Calculated properties

orthorhombic LaGaO3 (Pnma); BLYP; rigidity modulus μ of the isotropic aggregate 68.8 GPa; isotropic Young's modulus 177 GPa; isotropic transverse contraction ratio 0.288; stiffness matrix element C11 194 GPa; stiffness matrix element C12 96.4 GPa; stiffness matrix element C13 89.0 GPa
dimorphite (tetraarsenic trisulfide); r2SCAN+D4; rigidity modulus μ of the isotropic aggregate 5.42 GPa; isotropic Young's modulus 13.8 GPa; isotropic transverse contraction ratio 0.271; stiffness matrix element C11 17.5 GPa; stiffness matrix element C12 7.2 GPa; stiffness matrix element C13 6.7 GPa
Ca5(PO4)3F (P63/m); r2SCANh; rigidity modulus μ of the isotropic aggregate 45.4 GPa; isotropic Young's modulus 118 GPa; isotropic transverse contraction ratio 0.295; stiffness matrix element C11 154 GPa; stiffness matrix element C12 49.4 GPa; stiffness matrix element C13 67.7 GPa; vs experimental value: shear modulus = 46.4 GPa (apatite, powder, natural mineral, isotropic compact, extrapolated from high pressure to full density, ultrasonic wave propagation), Young's modulus = 120 GPa (fluorapatite, mineral, ultrasonic), Poisson's ratio = 0.28 (apatite, powder, natural mineral, isotropic compact, extrapolated from high pressure to full density, ultrasonic wave propagation), C11 = 150.5 GPa (fluorapatite, single crystal, 298 K, natural Durango crystal, adiabatic, ultrasonic pulse superposition), C12 = 50 GPa (by ultrasound, on a single crystal), C13 = 56 GPa (fluorapatite, 298 K)
Y-124 (Y-124); r2SCAN0; rigidity modulus μ of the isotropic aggregate 46.1 GPa; isotropic Young's modulus 123 GPa; isotropic transverse contraction ratio 0.334; stiffness matrix element C11 297 GPa; stiffness matrix element C12 74.5 GPa; stiffness matrix element C13 111 GPa
Ti<sub>2</sub>InC MAX phase; PBE; rigidity modulus μ of the isotropic aggregate 97.4 GPa; isotropic Young's modulus 233 GPa; isotropic transverse contraction ratio 0.196; stiffness matrix element C11 284 GPa; stiffness matrix element C12 66.1 GPa; stiffness matrix element C13 52.8 GPa
rutile nickel fluoride (P4<sub>2</sub>/mnm); r2SCAN; rigidity modulus μ of the isotropic aggregate 42.9 GPa; isotropic Young's modulus 116 GPa; isotropic transverse contraction ratio 0.348; stiffness matrix element C11 148 GPa; stiffness matrix element C12 120 GPa; stiffness matrix element C13 98.6 GPa; vs experimental value: shear modulus = 45.9 GPa (rutile, 300 K, Hill average from single-crystal elastic constants, ultrasonic pulse), Poisson's ratio = 0.331 (rutile, 300 K, Hill average from single-crystal elastic constants, ultrasonic pulse), C11 = 145 GPa (300 K, ultrasonic pulse superposition), C12 = 110.4 GPa (300 K, ultrasonic pulse superposition), C13 = 90.9 GPa (300 K, ultrasonic pulse superposition)
PbF2 (Fm-3m); PBE+D3; rigidity modulus μ of the isotropic aggregate 22.9 GPa; isotropic Young's modulus 62.0 GPa; isotropic transverse contraction ratio 0.353; stiffness matrix element C11 105 GPa; stiffness matrix element C12 52.5 GPa; stiffness matrix element C13 52.5 GPa; vs experimental value: shear modulus = 22.97 GPa (fluorite, single crystal, 300 K, Hill average of single-crystal constants, ultrasonic pulse), Young's modulus = 60.6 GPa (β), Poisson's ratio = 0.334 (fluorite, 298 K, Hill average of single-crystal elastic constants, resonance), C11 = 93.4 GPa (CaF2 type, single crystal, 298 K), C12 = 47.2 GPa (fluorite, single crystal)
Mo (Im-3m); revTPSS; rigidity modulus μ of the isotropic aggregate 132 GPa; isotropic Young's modulus 342 GPa; isotropic transverse contraction ratio 0.298; stiffness matrix element C11 499 GPa; stiffness matrix element C12 173 GPa; stiffness matrix element C13 173 GPa; vs experimental value: shear modulus = 125 GPa (bcc, polycrystal), Young's modulus = 324 GPa (bcc), Poisson's ratio = 0.3 (bcc, 298 K), C11 = 463.7 GPa (bcc, 298 K), C12 = 172.7 GPa (single crystal)